Simulation summary

VCrOI2 [P42/mmc] / hybrid DFT (HSE06) / computed energy band gap: 1.54 eV
Mg2P2O7 [P42/ncm] / r2SCAN+rVV10 / V/N: 18.9 A^3/atom [measured: Mg2P2O7 (P21/c): volume = 10.82 Å³/atom (296 K, diffraction)]
GeSiSe4 [P21/c] / r2SCAN+rVV10 / crystallographic density D_x: 4.30 g/cm3 / E_hull (compound itself excluded from the hull): 0 meV per atom / cohesive energy E_c: 3.68 eV atom⁻¹
WTaFeMnSr2Ba2O12 [P-4] / hybrid DFT (HSE06) / computed minimum direct energy gap: 1.01 eV
Mn3Co2Si (manganese cobalt silicide) [Fd-3m] / DFT (r2SCAN) / largest atom-resolved magnetic moment: 3.59 μ_B / μ_0M_s: 0.06 T / abs((N_↑ − N_↓)/(N_↑ + N_↓)) at E_F: 6 % / energy of the lowest non-ferromagnetic order relative to the ferromagnetic state: -91 meV per magnetic atom
Al2Mn4Ni5Be2Ge5O24 [P1] / DFT (r2SCAN) (remark: the magnetic order is undecided) / largest atom-resolved magnetic moment: 3.92 μ_B / μ_0M_s: 0.00 T / energy of the lowest non-ferromagnetic order relative to the ferromagnetic state: -47 meV per magnetic atom
BeB2C2 [Pm] / hybrid DFT (HSE06) / computed minimum direct energy gap: 3.18 eV
MgRu2O8 (magnesium ruthenium oxide) [P1] / r2SCAN+rVV10 / computed energy band gap: 0.15 eV
Ir4O7 [Imma], no spin / DFT (r2SCAN) / crystallographic density D_x: 12.22 g/cm3 / cohesive energy E_c: 5.09 eV atom⁻¹ / total DOS at the Fermi energy: 0.511 per eV per atom
Y2O3 [R3] / DFT (r2SCAN) / E_hull (compound itself excluded from the hull): 301 meV per atom
ZnGaSi2P4 [R-3m] / r2SCAN+rVV10 / magnetic moment per atom: 0.00 Bohr magnetons per atom
Co3PdSb4 (cobalt palladium antimonide) [P63/mmc] / DFT (r2SCAN) / crystallographic density D_x: 9.03 g/cm3 / E_hull (compound itself excluded from the hull): 61 meV per atom / cohesive energy E_c: 3.67 eV atom⁻¹ / total DOS at the Fermi energy: 0.47 per eV per atom
chalcopyrite ZnSnN2 [I-42d] / DFT (PBEsol) / formation enthalpy: -0.04 eV atom⁻¹
SrCaNd2Co4 intermetallic [P3m1] / DFT (r2SCAN) / crystallographic density D_x: 5.23 g/cm3 / E_hull (compound itself excluded from the hull): 31 meV per atom / total DOS at the Fermi energy: 0.42 per eV per atom
tetradymite (Bi2Te2S) / rev-vdW-DF2 / crystallographic density D_x: 7.36 g/cm3 / E_hull (compound itself excluded from the hull): -14 meV per atom [measured: density = 7.332 g/cm³ (tetradymite, natural mineral)]
CuNiF7 (copper nickel fluoride) [P-1] / DFT (r2SCAN) / magnetic moment per atom: 0.00 Bohr magnetons per atom
VCdCaO3Te [P21] / r2SCAN+rVV10 / crystallographic density D_x: 4.47 g/cm3 / E_hull (compound itself excluded from the hull): 91 meV per atom / cohesive energy E_c: 5.05 eV atom⁻¹
Mn2TiSn [Fm-3m] / DFT (r2SCAN) / formation enthalpy: -0.23 eV atom⁻¹
(110)-oriented rock salt RbF surface / DFT (r2SCAN) / surface energy per unit area: 0.30 J m-2
Na4Li2Co2O5 [P42/mnm] / r2SCAN+U / magnetic moment per atom: 0.00 Bohr magnetons per atom
KNiO2 (potassium nickel oxide) [C2/m] / r2SCAN+U (remark: the magnetic order is undecided) / largest atom-resolved magnetic moment: 0.83 μ_B / μ_0M_s: 0.17 T / energy of the lowest non-ferromagnetic order relative to the ferromagnetic state: 0.0 meV per magnetic atom
AlNb3O6 (aluminum niobium oxide) [P63/mcm] / DFT (r2SCAN) / crystallographic density D_x: 6.11 g/cm3 / E_hull (compound itself excluded from the hull): 54 meV per atom / cohesive energy E_c: 6.71 eV atom⁻¹
NaBaTaReO6 [F-43m] / DFT (PBEsol) / magnetic moment per atom: 0.00 Bohr magnetons per atom
GaSi2 (gallium silicide) [C2/c] / DFT (r2SCAN) / crystallographic density D_x: 3.46 g/cm3 / E_hull (compound itself excluded from the hull): 36 meV per atom / cohesive energy E_c: 4.02 eV atom⁻¹ / total DOS at the Fermi energy: 0.10 per eV per atom